{"formula": "orthorhombic FeSe₂", "xc": "PET-OMAD-S (machine-learned potential)", "remark": "without LO-TO splitting", "highest zone-center phonon [cm⁻¹]": 304}
{"formula": "TiVMoC2", "sg": "R3m", "xc": "PBEsol", "remark": "without LO-TO splitting", "highest zone-center phonon [cm⁻¹]": 691}
{"formula": "cubic LiH", "sg": "Fm3̄m", "xc": "PBEsol", "remark": "without LO-TO splitting", "highest zone-center phonon [cm⁻¹]": 622, "measured": "highest zone-centre phonon = 592.4 cm⁻¹"}
{"formula": "sulvanite Cu₃NbSe₄", "xc": "PET-OMAD-S (machine-learned potential)", "remark": "without LO-TO splitting", "highest zone-center phonon [cm⁻¹]": 308}